Crystal; Space group; System; Functional; Remark; Result; experiment
β-silicon nitride; -; Pb substitutional on Si (PbSi), 4.17% Pb-doped; r2SCAN; doubtful: the cell isn't fully relaxed; "calculated largest eigenvalue gap in the neighborhood of the Fermi level 3.137 eV; calculated electronic gap between occupied and empty levels 3.137 eV"; undoped Si3N4 (amorphous): band gap 5.0 eV (298 K)
tetragonal Ce1 Os1 Si3 (100); I4mm; film 10.4 angstroms in thickness; r2SCAN; -; workfunction 4.2 eV; -
Ru1 V4 W1; -; (110) film, approx. thickness 8 Å, Rh instead of the outermost Ru; PBEsol; -; "average nearest-neighbor distance ⟨dNN⟩ 2.509 Å; thickness between the outermost atoms 6.359 Å; distance from a substituted site to the nearest host atom in the film 2.471 Å"; -
PdAu4Al; Amm2; -; PBEsol; -; V/N 16 Å3/atom; -
monoclinic Au2 Pd6 Zr1 (100); C2/m; film 16.8 angstroms in thickness; HISS; -; D(E) averaged from about 0.2 eV below to about 0.2 eV above EF 0.241 states/eV per atom; -
orthorhombic Au1 Ba2 Zn3; Fmmm; Cd substitutional on Au (CdAu), substitution level 1/4; PET-OMat-S (machine-learned potential); -; substitutional energy 0.9 eV; -
trigonal Pt3 Se1 Te5; P31m; -; r2SCAN; -; D(E) averaged from about 0.2 eV below to about 0.2 eV above EF 0.337 states/eV per atom; -
tetragonal Au3 Mn1 Ti4; P4/mmm; -; r2SCAN+SOC; -; "D(E) averaged from about 0.4 eV below to about 0.4 eV above EF 0.714 states/eV per atom; largest local magnetic moment (spin contribution) 0.731 Bohr magnetons; maximum absolute m_orb over all atomic sites 0.005 Bohr magnetons"; -
hexagonal molybdenum ditelluride (MoTe2); P-6m2; sheet, 2-layer stack; revTPSS; -; CBM depth below vacuum 3.9 eV; MoTe2 (P63/mmc): electron affinity 4.14 eV (film, 5.6 nm, UPS valence edge combined with the Tauc gap)
W3VS4Se4; P3m1; neutral S vacancy (site 1 of 4), 36-atom cell; r2SCAN+D3(BJ); -; "D(E) averaged from about 0.4 eV below to about 0.4 eV above EF 0.115 states/eV per atom; spin polarization ratio near the Fermi energy -39.12 %; total magnetic moment per cell 2.855 Bohr magnetons; largest local magnetic moment (spin contribution) 0.965 Bohr magnetons"; -
monoclinic Al4 Ga1 P2 Sb3 (010); Cm; film 4.2 angstroms in thickness; HSE03; -; calculated band gap 2.1 eV; -
tetragonal Au2 Ca2 Zn1 (100); P4/mbm; film 3.7 angstroms in thickness; PBEsol+D3; doubtful: it includes the strain energy of another functional's geometry; surface energy per unit area 1.2 J/m^2; -